nickel monoaluminide (R-3m), (10-10) face, film thickness 3.9 Å | r2SCAN+rVV10 | surface formation energy 1.97 J/m2
mercury(II) telluride (I-4m2), (100) face, film thickness 11.8 Å | DFT-LDA | computed E_g 0.00 eV [observed: bulk HgTe (phase not stated): band gap = 0.0 eV (zero-gap material)]
beta-indium(II) selenide (P63/mmc), 2D sheet, layer number N = 1 | DFT-LDA | computed lowest direct bandgap 1.549 eV [observed: InSe (P63/mmc): band gap = 1.34 eV (as the energy of the lowest free exciton, at 17 K, by optical absorption, on a single crystal)]
W2Ta2S3Te4Se (P3m1) | r2SCAN meta-GGA | DOS within ~0.4 eV of E_F 0.474 states/eV per atom
TiSnGeSiO8 (P1) | r2SCAN meta-GGA | formation energy from the elements -2.34 eV/atom
wolfram (Im-3m), (110) face, film thickness 6.7 Å | PW91 (remark: doubtful: it includes the strain energy of another functional's geometry) | surface formation energy 3.24 J/m2 [observed: W (Im-3m): mean surface energy = 2.9 J/m² (crystal-vapour)]
wurtzite MgSe (P63mc), (11-20) surface, 6.3 Å film | DFT (PBEsol) | CBM depth below vacuum 3.31 eV
ZB gallium monoarsenide | DFT (PBE) | unit-cell edge length a 5.749 Å | calculated density 5.057 g/cm3 | average nearest-neighbor distance 2.489 Å | mean separation ⟨d⟩ between arsenic and its 4 closest neighbors 2.489 Å [observed: a = 5.653 Å (cubic zinc blende, XRD peak at bulk reference position), density = 5.32 g/cm³ (cubic, 298 K)]
In4N2PSb (P1), neutral N vacancy (site 1 of 2), 32-atom cell | r2SCAN meta-GGA | average nearest-neighbor outward relaxation at the defect site -0.166 Å | maximum atomic displacement in the host lattice 1.620 Å
2H-tantalum disulphide | PBE+D3(BJ) | unit-cell edge length a 3.301 Å | unit-cell parameter c 12.03 Å | calculated density 7.171 g/cm3 | average nearest-neighbor distance 2.467 Å | average interlayer distance d 6.015 Å [observed: a = 3.316, c = 12.07 Å, density = 6.86 g/cm³ (hexagonal)]
GaAl2F9 (Cmmm), S-on-F substitution (site 4 of 4), on 1 of 18 sublattice sites | r2SCAN meta-GGA | unit-cell edge length a 5.330 Å | lattice constant b 15.81 Å | unit-cell parameter c 3.661 Å | average distance from the impurity site to the 2 nearest atoms 2.207 Å | change in average atomic volume 5.122 %
ordered Mg0.5Zn0.5Cl2 (P-4m2), Au-on-Mg substitution, on 1 of 4 sublattice sites | r2SCAN+D3(BJ) | substitution energy 5.98 eV
S-phase MgCuAl2, (001) face, film thickness 14.1 Å | PET-OMat-S (machine-learned potential) | surface formation energy 1.35 J/m2
indium(II) telluride-II, neutral interstitial N atom, supercell of 32 atoms, under tellurium-rich conditions | DFT (PBEsol) | E_f 1.87 eV
CaMg2As2 (P-3m1), neutral vacancy on the As sublattice, supercell of 30 atoms | DFT (PBE) (remark: doubtful) | total spin moment per cell 0.334 Bohr magnetons | maximum spin magnetic moment on a single atom 0.010 Bohr magnetons
KO3Br (R3m), (11-20) face, film thickness 15.1 Å | DFT (PBE) | surface formation energy 0.11 J/m2